delafossite AgAlO2 (R-3m) | PBE | enthalpy of formation -1.98 eV per atom
Sn3GeSSe7, nanosheet, both in-plane lattice constants changed by -1% | PBE (remark: doubtful) | electron affinity 5.42 eV
RbLaAsCl (R3m), (0001)-plane biaxial strain: +1% | PBE+D3(BJ) | calculated band gap 1.89 eV
SrRuO3 (I4/mcm), +2.4% [100] uniaxial strain | PBEsol | average volume per atom 12.0 Å³/atom; vs experiment: unstrained SrRuO3 (Pnma): volume = 12.08 Å³/atom (diffraction)
Al2PSb (R3m) | HSE06 | calculated direct gap Eg,dir 1.115 eV
Ti3V5C4 (P3m1) | PBE | net spin moment 0.09 μ_B/atom
InTe (Fm-3m) | r2SCAN | N(E) within ~0.2 eV of EF 0.480 states/eV per atom | avg. Fermi velocity vF 9.471 10⁵ m/s
HfWO4 (P21), +3.6% uniaxial deformation along [100], cell otherwise fixed | r2SCAN | ⟨dNN⟩ 2.077 angstrom | shortest W nearest-neighbour distance 2.036 angstrom | longest W–X distance (X = first-shell neighbor) 2.184 angstrom
CuGaSiO4 (I212121), under 3 GPa | r2SCAN (remark: doubtful) | directionally averaged hole effective mass (harmonic mean) 7.989 m₀
GdCuInO4 (I4mm) | MACE-MPA-0 (machine-learned potential) | average volume per atom 12.5 Å³/atom
Ba3W2O9 (R-3c) | PET-OMAD-S (machine-learned potential) | average volume per atom 14.6 Å³/atom; vs experiment: volume = 14.77 Å³/atom (diffraction)
HfSi3C2Ge2 (P3m1) | PBE (remark: doubtful: it includes the strain energy of another functional's geometry) | enthalpy of formation 0.07 eV per atom
Mg4HgO5 (Immm) | SevenNet-l3i5+D3(BJ) (machine-learned potential) | K0 156 GPa
LaNO4 (I41/amd) | SevenNet-l3i5 (machine-learned potential) | average volume per atom 12.6 Å³/atom
Ge2BiSbTe5 (R3m), (0001)-plane biaxial strain: -1% | rev-vdW-DF2 | lattice parameter a 4.218 angstrom | c-axis length 54.09 angstrom | ρ_calc 6.661 g/cm³ | ⟨dNN⟩ 2.962 angstrom | shortest Ge nearest-neighbour distance 2.825 angstrom | longest Ge–X distance (X = first-shell neighbor) 2.835 angstrom
Sb2Se3 (Pnma), -1.5% [001] uniaxial strain | PBE+D3(BJ) | lattice parameter a 11.74 angstrom | unit-cell edge length b 4.006 angstrom | c-axis length 11.14 angstrom | ρ_calc 6.090 g/cm³ | ⟨dNN⟩ 2.697 angstrom | shortest Se nearest-neighbour distance 2.646 angstrom; vs experiment: Sb2Se3 (orthorhombic, Pnma): a = 11.775, b = 3.975, c = 11.626 Å (300 K, Pnma setting, powder XRD, on the paper's own axes); unstrained Sb2Se3 (Pnma): density = 5.848 g/cm³